Calculated properties

When cubic NbScO<sub>4</sub> (F-43m, No. 216) is calculated with r2SCAN, the energy of formation is -3.13 eV/atom. We ran HSE06 on tetragonal Al<sub>2</sub>InP<sub>2</sub>As (I-4m2, No. 119) (-1.5% equibiaxial strain in (110)) and found that its theoretical band gap is 2.06 eV. When rhombohedral Sr<sub>2</sub>SBr<sub>2</sub> (R-3m, No. 166) is calculated with rVV10, the mean electron mass is 0.72 m_e. We ran MACE-MPA-0 (machine-learned potential) on CuAu-I-type MnPt (uniaxial [001] strain of +1.6%, laterally clamped) and found that its highest zone-centre vibration of the computed cell is 216.3 cm⁻¹, its energy relative to the unstrained cell is 3.644 meV/atom and its uniaxial stress, positive in tension is 4.771 GPa. When tetragonal Pt<sub>5</sub>Fe<sub>4</sub> (I4/mmm, No. 139) is calculated with MACE-MPA-0 (machine-learned potential) (remark: without LO-TO splitting), the top optical phonon is 215 cm-1. We ran rev-vdW-DF2 on cubic Rh<sub>2</sub>AlSc (Fm-3m, No. 225) and found that its energy of formation is -1.09 eV/atom. We ran TASK on Zr2WS2Se4 (P3m1) and found that its density of states within about 0.2 eV of the Fermi level is 0.190 states/eV per atom. When hexagonal La<sub>2</sub>Cu<sub>2</sub>GeAl (P-6m2, No. 187) is calculated with PBEsol, the density of states within about 0.2 eV of the Fermi level is 0.855 states/eV per atom, the shear modulus (Hill average) is 26.73 GPa, the Young's modulus (Hill average) is 71.57 GPa, the elastic constant C11 is 125.3 GPa, the elastic constant C12 is 54.53 GPa and the elastic constant C13 is 63.27 GPa. We ran HSE06+D3(BJ) on monoclinic As<sub>4</sub>Se<sub>5</sub> (P2<sub>1</sub>/m, No. 11) and found that its volume is 25.7 Å³/atom. When monoclinic Zr<sub>3</sub>N<sub>4</sub> (C2/m, No. 12) is calculated with r2SCAN (remark: doubtful: two programs disagree under PBEsol), the energy of formation is -1.85 eV/atom. We ran MACE-MPA-0 (machine-learned potential) on cubic SnCuPtZr (F-43m, No. 216) and found that its energy of formation is -0.56 eV/atom. We ran MACE-MPA-0 (machine-learned potential) on tetragonal LaBa<sub>3</sub>C<sub>4</sub> (I4/mmm, No. 139) (remark: doubtful: it relaxed to a cell whose proportions differ from the given one's by over 8%) and found that its shear modulus (Hill average) is 17.84 GPa, its Young's modulus (Hill average) is 46.98 GPa, its elastic constant C11 is 70.30 GPa, its elastic constant C12 is 31.02 GPa, its elastic constant C13 is 28.03 GPa and its elastic constant C33 is 69.88 GPa. When monoclinic Al<sub>2</sub>Ca<sub>2</sub>SrAs<sub>4</sub> (C2/m, No. 12) is calculated with r2SCAN, the mean distance from the Al site to its 4 nearest neighbours is 2.521 Å. We ran rev-vdW-DF2 on hexagonal Cu<sub>3</sub>Ir<sub>2</sub>Pt (P-6m2, No. 187) (+2.25% equibiaxial strain in (0001)) and found that its density of states within about 0.2 eV of the Fermi level is 1.232 states/eV per atom and its mean in-plane stress, positive in tension is 9.040 GPa. We ran HSE06 on ScRh2PtB (P4/mmm) and found that its density of states within about 0.2 eV of the Fermi level is 0.033 states/eV per atom, its shear modulus (Hill average) is 97.00 GPa, its Young's modulus (Hill average) is 253.4 GPa, its elastic constant C11 is 379.1 GPa, its elastic constant C12 is 140.0 GPa and its elastic constant C13 is 123.3 GPa. When tetragonal Ga<sub>2</sub>LiNaS<sub>4</sub> (I-4, No. 82) is calculated with PBEsol, the hole mass (harmonic mean over directions) is 0.677 m_e, the shear modulus (Hill average) is 15.04 GPa, the Young's modulus (Hill average) is 40.22 GPa, the elastic constant C11 is 71.13 GPa and the elastic constant C12 is 29.34 GPa. When tetragonal Zn<sub>4</sub>S<sub>3</sub>Se (P-4m2, No. 115) (4 GPa) is calculated with Stillinger-Weber (force field) (remark: without LO-TO splitting), the top optical phonon is 481 cm-1. We ran r2SCAN on tetragonal In<sub>2</sub>GeTe (I-42d, No. 122) (remark: without LO-TO splitting) and found that its top optical phonon is 243 cm-1. We ran PBEsol on CuSi2P3 (Imm2) (at 3 GPa) (remark: without LO-TO splitting) and found that its top optical phonon is 534 cm-1. When cubic PbIrNb (F-43m, No. 216) (same cell size and shape as NbIrSn) is calculated with N12-SX, the theoretical smallest direct gap is 2.235 eV. When ScGa2AlN4 (Pmm2) (+2% uniaxial strain along [100]) is calculated with SevenNet-l3i5 (machine-learned potential), the energy relative to the unstrained cell is 3.246 meV/atom and the uniaxial stress, positive in tension is 4.214 GPa. When orthorhombic BrF<sub>5</sub> (Cmc2<sub>1</sub>, No. 36) is calculated with LDA, the volume is 12.9 Å³/atom. Measurements on MgSiP2 (I-42d) find a volume of 20.65 Å³/atom (diffraction). We ran AM05 on chalcopyrite MgSiP<sub>2</sub> and found that its volume is 20.8 Å³/atom. We ran HSE06 on ZnSeO4 (I41/a) (on the lattice of ZnMoO4) and found that its theoretical band gap is 3.53 eV. We ran r2SCAN on rhombohedral Sn<sub>3</sub>PO<sub>4</sub>F<sub>3</sub> (R3, No. 146) and found that its static permittivity is 16.0. When rhombohedral TaLaMg<sub>2</sub>O<sub>6</sub> (R-3, No. 148) is calculated with r2SCAN (remark: doubtful), the hole mass (harmonic mean over directions) is 2.703 m_e. When tetragonal AlCuBaSi<sub>2</sub> (I-4m2, No. 119) (uniaxial strain ε = +0.8% along [001]) is calculated with HSE06 (remark: without LO-TO splitting), the top optical phonon is 360 cm-1. We ran r2SCAN on orthorhombic Ag<sub>2</sub>CaSr (Amm2, No. 38) and found that its density of states within about 0.2 eV of the Fermi level is 0.582 states/eV per atom, its mean Fermi velocity is 5.449 10⁵ m/s, its Drude plasma energy (mean over directions) is 4.554 eV and its resistivity times mean free path, ρλ (mean over directions) is 15.60 10⁻¹⁶ Ω m². When BaIrRhO6 (P312) (-1% uniaxial strain along [0001]) is calculated with HSE06 (remark: without LO-TO splitting), the top optical phonon is 728 cm-1. When tetragonal Pt<sub>4</sub>VTa<sub>3</sub> (I4/mmm, No. 139) is calculated with r2SCAN, the volume is 15.6 Å³/atom. We ran WC on TaScCa2O6 (P4/mmm, #123) and found that its volume is 12.7 Å³/atom. When tetragonal Heusler SnRh<sub>2</sub>Fe is calculated with rev-vdW-DF2 (remark: not the ground state), the density of states within about 0.4 eV of the Fermi level is 1.248 states/eV per atom and the largest spin moment on one atom is 2.982 μB.